DFT results

In experiments on FeVO4 (P-1), the ordered moment is 4.51 μB (for Fe, the largest of three sites, along the ellipse's major axis, at 2 K, by neutron diffraction).
Task: estimate the HSE06 result for FeVO4 in F-43m, No. 216.
Answer: highest magnetic moment on any atom 3.82 μ_B, saturation magnetisation μ_0M_s 0.00 T and energy of the lowest non-ferromagnetic order relative to the ferromagnetic state -18 meV per magnetic atom

Task: estimate the r²SCAN+U result for BiMnF8 in C2/m, No. 12.
Answer: highest magnetic moment on any atom 3.15 μ_B, saturation magnetisation μ_0M_s 0.00 T and energy of the lowest non-ferromagnetic order relative to the ferromagnetic state -8 meV per magnetic atom

Q: What does r²SCAN+U give for K2CoPdF6 in P-1?
A: The highest magnetic moment on any atom is 2.57 μ_B, the saturation magnetisation μ_0M_s is 0.08 T and the energy of the lowest non-ferromagnetic order relative to the ferromagnetic state is -134 meV per magnetic atom.

Q: What does r2SCAN give for Li2AgO2 in C2/m?
A: The highest magnetic moment on any atom is 0.39 μ_B.